Q: What does r2SCAN meta-GGA give for ringwoodite (Mg$_2$SiO$_4$)?
A: The unit-cell parameter a is 8.062 Å, the ρ is 3.567 g/cm3 and the average nearest-neighbor distance ⟨d$_{NN}$⟩ is 1.778 Å.
Measurements on it find a = 8.065 Å (γ, spinel type (ringwoodite), single crystal) and a density of 3.55 g/cm³ (ringwoodite (γ, spinel)).

Task: estimate the r2SCAN meta-GGA result for chalcopyrite MgSiP$_2$.
Answer: unit-cell parameter a 5.713 Å, length of lattice vector c 10.18 Å, ρ 2.285 g/cm3, average nearest-neighbor distance ⟨d$_{NN}$⟩ 2.323 Å, distance from magnesium to the closest atom in its first coordination shell 2.541 Å and first-shell Mg bond distance (max.) 2.541 Å
Experimentally, it has a = 5.72, c = 10.11 Å and a density of 2.3 g/cm³ (chalcopyrite, 298 K, X-ray).

Q: What does r2SCAN meta-GGA give for CuAlS$_2$ in P6$_3$/mmc?
A: The unit-cell parameter a is 3.538 Å, the length of lattice vector c is 13.66 Å, the ρ is 3.470 g/cm3 and the average nearest-neighbor distance ⟨d$_{NN}$⟩ is 2.202 Å.
In experiments on CuAlS2 (chalcopyrite, I-42d), the density is 3.47 g/cm³.

Task: estimate the r2SCAN meta-GGA result for AgAlTe$_2$ in Pmn2$_1$ (+1.6% biaxial strain in the (100) plane).
Answer: unit-cell parameter a 4.365 Å, b lattice parameter 9.062 Å, length of lattice vector c 6.390 Å, ρ 5.125 g/cm3, average nearest-neighbor distance ⟨d$_{NN}$⟩ 2.631 Å and distance from aluminum to the closest atom in its first coordination shell 2.527 Å

Q: What does r2SCAN meta-GGA give for NbPt$_3$ in Fmmm?
A: The unit-cell parameter a is 5.568 Å, the b lattice parameter is 5.572 Å, the length of lattice vector c is 8.064 Å, the ρ is 18.00 g/cm3, the average nearest-neighbor distance ⟨d$_{NN}$⟩ is 2.784 Å and the average distance from Pt to its 12 nearest neighbors is 2.807 Å.

Q: What does r2SCAN+D3(BJ) give for Sn$_3$GeS$_2$Se$_6$ in P3m1?
A: The unit-cell parameter a is 3.728 Å, the length of lattice vector c is 24.53 Å, the ρ is 5.435 g/cm3, the average nearest-neighbor distance ⟨d$_{NN}$⟩ is 2.632 Å, the distance from germanium to the closest atom in its first coordination shell is 2.598 Å and the first-shell Ge bond distance (max.) is 2.600 Å.

Task: estimate the r2SCAN meta-GGA result for In$_2$Al$_4$P$_3$Sb$_3$ in P3m1 (-3% biaxial strain in the (11-20) plane).
Answer: unit-cell parameter a 4.139 Å, length of lattice vector c 20.11 Å, ρ 4.319 g/cm3, average nearest-neighbor distance ⟨d$_{NN}$⟩ 2.460 Å, distance from aluminum to the closest atom in its first coordination shell 2.326 Å and first-shell Al bond distance (max.) 2.613 Å

Q: What does r2SCAN meta-GGA give for Lu$_2$C$_3$N$_6$ in R32?
A: The unit-cell parameter a is 6.222 Å, the length of lattice vector c is 14.92 Å, the ρ is 4.679 g/cm3, the average nearest-neighbor distance ⟨d$_{NN}$⟩ is 1.412 Å, the distance from nitrogen to the closest atom in its first coordination shell is 1.221 Å and the first-shell N bond distance (max.) is 1.221 Å.
As measured, Lu2C3N6 (R32) has a = 6.273, c = 14.681 Å (293 K, diffraction).

Task: estimate the r2SCAN meta-GGA result for Ga$_2$Al$_4$P$_3$Sb$_3$ in P-4m2.
Answer: unit-cell parameter a 4.107 Å, length of lattice vector c 17.47 Å, ρ 3.977 g/cm3 and average nearest-neighbor distance ⟨d$_{NN}$⟩ 2.474 Å

Q: What does r2SCAN meta-GGA give for SrO$_2$ in Cmcm (-2% uniaxial strain along [100])?
A: The unit-cell parameter a is 5.046 Å, the b lattice parameter is 8.390 Å, the length of lattice vector c is 4.895 Å, the ρ is 3.833 g/cm3, the average nearest-neighbor distance ⟨d$_{NN}$⟩ is 1.833 Å and the distance from oxygen to the closest atom in its first coordination shell is 1.497 Å.
Experimentally, unstrained SrO2 (tetragonal, I4/mmm) has a density of 4.71 g/cm³ (X-ray density).

Task: estimate the DFT (PBEsol) result for Ag2SiS3 in Cc.
Answer: unit-cell parameter a 6.553 Å, b lattice parameter 12.05 Å, length of lattice vector c 6.446 Å, ρ 4.603 g/cm3, average nearest-neighbor distance ⟨d$_{NN}$⟩ 2.235 Å and lattice parameter β (conventional cell) 105.3 °
Measurements on Ag2SiS3 (monoclinic, P21/c) find a density of 4.3988 g/cm³ (calculated from X-ray cell).

Task: estimate the r2SCAN meta-GGA result for Hg$_3$Zn$_2$Se$_2$Te$_3$ in R3m.
Answer: unit-cell parameter a 4.396 Å, length of lattice vector c 54.25 Å, ρ 6.986 g/cm3 and average nearest-neighbor distance ⟨d$_{NN}$⟩ 2.641 Å

Q: What does r2SCAN meta-GGA give for In$_4$GaPAs$_4$ in Imm2?
A: The unit-cell parameter a is 4.216 Å, the b lattice parameter is 4.226 Å, the length of lattice vector c is 30.00 Å, the ρ is 5.342 g/cm3 and the average nearest-neighbor distance ⟨d$_{NN}$⟩ is 2.573 Å.

Task: estimate the r2SCAN meta-GGA result for CaPd$_2$AsP$_3$ in Imm2 (-1.2% biaxial strain in the (001) plane).
Answer: unit-cell parameter a 5.390 Å, b lattice parameter 6.981 Å, length of lattice vector c 7.252 Å, ρ 5.121 g/cm3, average nearest-neighbor distance ⟨d$_{NN}$⟩ 2.367 Å and distance from palladium to the closest atom in its first coordination shell 2.359 Å

Task: estimate the r2SCAN meta-GGA result for HfNbRuZn in I4/mmm.
Answer: unit-cell parameter a 4.445 Å, length of lattice vector c 13.45 Å, ρ 10.94 g/cm3, average nearest-neighbor distance ⟨d$_{NN}$⟩ 2.768 Å, distance from ruthenium to the closest atom in its first coordination shell 2.748 Å and first-shell Ru bond distance (max.) 2.752 Å

Task: estimate the r2SCAN meta-GGA result for Mg$_2$BN$_2$Cl in C2/c.
Answer: unit-cell parameter a 9.038 Å, b lattice parameter 6.489 Å, length of lattice vector c 6.505 Å, ρ 2.282 g/cm3, average nearest-neighbor distance ⟨d$_{NN}$⟩ 1.763 Å and lattice parameter β (conventional cell) 110.3 °
When Mg2BN2Cl (orthorhombic) is measured, the density is 2.385 g/cm³ (powder, X-ray density).